When monoclinic CuMg5O6 (C2/m) is calculated with r2SCAN+U, the density is 4.15 g/cm³ and the energy above competing phases is 18 meV/atom. When tetragonal GaP (P4_2/mnm) (temperature: 300, bands: hse06, carriers: holes, doping: 19) is calculated with AMSET (r2SCAN's bands fitted to HSE06's, with spin-orbit coupling), the mobility of holes at 300 K by AMSET is 162 cm²/(V s), the mobility of holes at 300 K by AMSET along the second-best axis is 193 cm²/(V s), the share of polar phonons in the pure crystal's scattering of holes at 300 K is 74 %, the rate at which polar phonons scatter holes in the pure crystal at 300 K is 12.3 per ps, the mobility with 10¹⁹ holes per cm³ at 300 K by AMSET is 72 cm²/(V s) and the conductivity with 10¹⁹ holes per cm³ at 300 K by AMSET is 115 S/cm. Experiment gives GaP (F-43m) a hole mobility of 135 cm²/(V s) (295 K, Hall mobility). We ran r2SCAN+DMFT at 600 K with a fixed double counting, paramagnetic, with an assumed rate for phonons on tetragonal Fe3Te (P4/nmm) (double counting: fixed, bands: r2scan, kelvin: 600) and found that its resistivity at 600 K by DMFT is 212 μΩ cm and its paramagnet's Seebeck coefficient at 600 K by DMFT is -3 μV/K. When monoclinic KBaFeWO5F (C2) is calculated with r2SCAN+U, the bulk modulus is 113 GPa. When monoclinic Cs2HgSiTe4 (C2/c) is calculated with DFT-HSE06, the computed least direct gap is 1.65 eV. When orthorhombic PbLuCuSe2S (Pnma) is calculated with DFT-HSE06, the volume is 23.0 Å³/atom. We ran DFT-r2SCAN on tetragonal GaSbO4 (P-42_1m) and found that its density is 6.57 g/cm³, its energy above competing phases is -102 meV/atom and its cohesive energy is 4.59 eV/atom. Measurements on GaSbO4 (tetragonal, P42/mnm) find a density of 6.54 g/cm³ (powder, experimental density). When orthorhombic SrIn2S4 (Fddd) is calculated with r2SCAN with the gap of HSE06, with independent particles, the film's extinction coefficient k at 193 nm is 1.38 and the film's refractive index n at 193 nm is 2.71. We ran r2SCAN+rVV10 on Li2PdH6 (Fm-3m) and found that its net magnetic moment is 0.00 μB/atom. When orthorhombic NaCoPdO4(001) (Imma) (without spin polarization) is calculated with DFT-r2SCAN (remark: may be polar), the surface energy is 1.29 J/m2. We ran r2SCAN+D4 on monoclinic YCAt (C2/m) and found that its shear modulus is 14 GPa and its Young's modulus is 36 GPa. We ran vdW-DF3-opt2 on orthorhombic La2Ge3Te5Se5 (Pmn2_1) and found that its formation energy is -0.75 eV/atom.